compound, space group, case, theory, volume [Å³ per atom], measured
BiLi₂Sr₂SbTe₆, "Pm, #6", periodic 1/1 multilayer, DFT (PBEsol), 31.3, -
Cu₂Al₂Rh, "P4/m, #83", periodic 1/1 multilayer, BEEF-vdW, 13.5, -
RhPtV₁₀, "Pmmm, #47", periodic 1/1 multilayer, r2SCAN meta-GGA, 13.3, -
CuSrSi₂, "Cmcm, #63", -, r2SCAN meta-GGA, 19.2, -
InCu₄Sb, "F4̄3m, #216", -, r2SCAN meta-GGA, 15.4, -
SrFeO2, Cmcm, -, r2SCAN meta-GGA, 15.0, SrFeO2 (P4/mmm): volume = 13.84 Å³/atom (diffraction)
AuRbC₂, "P4/mmm, #123", -, AM05, 27.0, -
AuSF, "C2/m, #12", -, DFT-LDA, 16.5, -
GaAlTeSSe, "Pc, #7", periodic 2/2 multilayer, DFT (PBEsol), 28.1, -
SnTiO₄, "Pca2₁, #29", periodic 2/2 multilayer, rigid-ion Morse (force field), 11.1, -
2H-Ag, -, -, DFT-LDA, 16.4, volume = 17.81 Å³/atom (diffraction)
ZrSrN₂, "R3̄m, #166", -, HSE06 hybrid DFT, 14.5, -
CdAs2, I4122, -, DFT-LDA, 23.9, -
CrTi₅, "P6̄2m, #189", -, DFT (PBEsol), 15.8, -
AuAgF₄, "Pmmn, #59", periodic 2/2 multilayer, r²SCAN+D3(BJ), 14.7, AuAgF4 (I4/mcm): volume = 15.12 Å³/atom (diffraction)
Sc2VPO8, I-4m2, 1 + 1 superlattice, CHGNet 0.3.0 (machine-learned potential), 11.5, -